BiMg2O2(PO4) in Pnma, Cl(O), site 8d at 0.0 0.5 0.83
functional: r²SCAN with HSE06 band edges
zero-phonon line (ZPL) for hole capture at q = 0: 4.10 eV
reorganization energy for hole capture by the q = 0 defect: 1.16 eV
average phonon energy ⟨ħω⟩ for hole trapping at a defect of charge 0: 42 meV
Huang–Rhys factor (lower bound) for hole capture in the 0 charge state: 27.8
classical barrier for nonradiative hole capture in charge state 0: 1.87 eV
PL band maximum ħω_max for radiative capture of a VBM hole in charge state 0: 2.95 eV

rhombohedral AlF3, Mg(Al), in the growth that favours it most
functional: r²SCAN with HSE06 band edges
remark: further charges may be stable
defect formation energy at mid-gap: -0.98 eV

Y2MnSe4(100) in Fd-3m, outermost layer a half layer of Mn, subsurface Y2Se4, from the bulk band edges
functional: HSE06
ionisation energy: 5.95 eV

GaP2O6F(10-1) in C2/c, outermost layer PO, subsurface GaO4F
functional: r²SCAN
surface energy per unit area: 1.01 J/m²

In2AlN3 in Cmc2_1, N(Al)
functional: r²SCAN with HSE06 band edges
remark: further charges may be stable
E_ZPL (electron capture, initial charge +2): 1.18 eV
Franck–Condon shift for electron capture at charge +2: 1.38 eV
mean phonon energy Eph for capture of an electron by the +2 charge state: 10 meV
lower bound on the Huang–Rhys factor S for electron capture in charge state +2: 134.0
classical energy barrier to non-radiative electron capture by the defect in charge state +2: 0.01 eV

AgMg2AlTe4 in I-42m
functional: r²SCAN+rVV10
formation energy: -0.71 eV/atom

UCu2Si2 in I4/mmm, (103) surface, ending in Cu over Si
functional: r²SCAN
average surface stress (fxx + fyy)/2 (positive in tension): 1.0 N/m

MgCu4In in F-43m, (100) surface, ending in half a plane of Mg over 2 Cu
functional: r²SCAN
average surface stress (fxx + fyy)/2 (positive in tension): 0.6 N/m

HfTi3C4(110) in Pm-3m, outermost layer a half layer of Ti2C2, subsurface HfTiC2
functional: r²SCAN
WF: 4.29 eV

BaSeS in Cmcm
functional: r²SCAN+rVV10
formation energy: -1.62 eV/atom

orthorhombic SiP in Cmc2_1, H(i)
functional: r²SCAN+rVV10 with HSE06 band edges
E(-/+) - E_VBM: 1.29 eV
E_CBM - E(-/+): 0.58 eV

δ-GaSe in P6_3mc, I(Se), site 2a at 0 0 0.36
functional: r²SCAN+rVV10 with HSE06 band edges
emission linewidth at 300 K for hole capture by the 0 charge state: 0.46 eV

tetragonal SrSnO3(110) in I4/mcm, outermost layer Sr2O2, subsurface O, from the bulk band edges
functional: r²SCAN
ionisation energy: 4.70 eV
experimental value: SrSnO3 (Pnma): ionisation energy = 7.923 eV (film, 11 nm, in situ UPS)

CuxAg1−xGaTe2 (x = 0.65) in I-42d, random-alloy phase
functional: HSE06
bandgap calculated with spin–orbit coupling (SOC): 1.11 eV
calculated band-gap bowing: 0.21 eV

Fe2AlO4 spinel in Fd-3m, (111) surface, ending in half a plane of Fe over Al
functional: r²SCAN
surface energy per unit area: 1.84 J/m²

Tm6UO12 in R-3, C(O), site 18f at 0.03 0.2 0.89
functional: r²SCAN with HSE06 band edges
remark: further charges may be stable
number of unpaired electrons in the +4 charge state: 0.00
number of unpaired electrons in the +3 charge state: 1
number of unpaired electrons in the +1 charge state: 1

Tl2(SeO3)3 in P2_1/c
functional: r²SCAN+rVV10
shortest Se–O bond length: 1.68 Å
shortest Tl–O bond length: 2.19 Å

Y2PtSi3(10-10) in P6/mmm, outermost layer a half layer of Y, subsurface 2 Si
functional: r²SCAN
WF: 3.03 eV

Al2O3 in R-3c, Au interstitial migration, corundum, charge state +1
functional: HSE06
barrier to long-range migration in three dimensions: 1.37 eV

CsNdP4O12(100) in P2_1, outermost layer O, subsurface O and P, from the bulk band edges
functional: HSE06
remark: 4f levels left out
ionisation energy: 9.34 eV

MgCd7Te8 in F-43m, Vac(Te), site 16e at 0.62 0.62 0.62
functional: HSE06
remark: further charges may be stable
E(0/2+) - E_VBM: 1.05 eV
E_CBM - E(0/2+): 0.71 eV

Ba12FeSi3S20(100) in Pm, outermost layer S, subsurface 2 Ba
functional: r²SCAN+rVV10
surface energy averaged over both terminations: 0.72 J/m²
isotropic part of the mean tensile surface stress: -0.1 N/m

AlAs, B interstitial migration, zinc-blende, charge state +1
functional: RPA+ on HSE06's orbitals
E_mig for diffusion in three dimensions: 0.43 eV

4H-SiC(10-10) in P6_3mc, outermost layer SiC, subsurface Si2C2, from the bulk band edges
functional: r²SCAN
CBM depth below vacuum: 3.28 eV
experimental value: SiC (4H, P63mc): electron affinity = 3.17 eV